Formula & Symmetry & Case & Functional & Mean atomic volume [Å3/atom] & experimental value \\
\hline
CuPt-ordered GaAlAs$_2$ & - & - & PET-OMAD-S (machine-learned potential) & 22.8 & - \\
Al1 B2 N3 & #38 & at 4 GPa & PBE+D3(BJ) & 9.9 & - \\
MgZnO2 & Cm & - & r²SCAN & 11.8 & - \\
Al2 As1 Sb1 & #8 & (100)-plane biaxial strain: -1.6% & PET-OMat-S (machine-learned potential) & 26.1 & - \\
H6 In2 Li1 & #150 & - & PET-OMat-S (machine-learned potential) & 12.0 & - \\
Ca4SnPbO8 & P2/m & - & PBE & 13.9 & - \\
β-LiAl & - & (001)-plane biaxial strain: -1.5% & revPBE & 16.1 & - \\
S3 Se4 Te1 Zr4 & #8 & - & r2SCAN+D3(BJ) & 25.2 & - \\
rock-salt ZrN & #225 & - & LDA & 11.5 & volume 11.99 Å³/atom (diffraction) \\
Hg2SeTe & P-4m2 & - & PBE & 33.8 & - \\
As1 Ga1 In1 P1 & #156 & (0001)-plane biaxial strain: +1% & SevenNet-l3i5 (machine-learned potential) & 25.5 & - \\
Ge2 Hf1 Zr1 & #65 & at 5 GPa & PBE & 18.4 & - \\
O4 Si1 Sn1 & #3 & (100)-plane biaxial strain: -1.6% & rigid-ion Morse (force field) & 14.4 & - \\
AgAlO2 & P63/mmc & +1% biaxial strain in the (0001) plane & PBEsol & 11.1 & unstrained AgAlO2 (P63/mmc): volume 11.09 Å³/atom (diffraction) \\
La1 Ru3 Si2 & #191 & (0001)-plane biaxial strain: -1.2% & PET-OMAD-S (machine-learned potential) & 16.1 & unstrained La1 Ru3 Si2 (P63/m): volume 16.55 Å³/atom (diffraction) \\
Ga1 In1 S2 & #187 & - & MACE-MPA-0+D3(BJ) (machine-learned potential) & 24.3 & - \\
Cd5S2Se2Te & R3m & - & PET-OMat-S+D3(BJ) (machine-learned potential) & 28.4 & - \\
WHfS2Te2 & P-6m2 & - & PBE+D3(BJ) & 22.6 & - \\
Cd3 Pd1 & #221 & - & PBEsol & 18.1 & - \\
Co1 Cu1 O4 Ti1 & #74 & - & PET-OMAD-S (machine-learned potential) & 9.8 & - \\
B2 C6 Cs1 & #38 & uniaxial [010] strain of -1.6% & PET-OMat-S (machine-learned potential) & 15.7 & - \\
cubic PdSe$_2$ & - & - & revTPSS & 19.8 & PdSe2 (Pbca): volume 21.20 Å³/atom (diffraction) \\
Rh & Fm-3m & - & LDA & 13.3 & volume 13.75 Å³/atom (diffraction) \\
Bi2 Ca1 Mg2 & #164 & (0001)-plane biaxial strain: +1% & PBEsol & 29.9 & unstrained Bi2 Ca1 Mg2 (P-3m1): volume 29.76 Å³/atom (diffraction) \\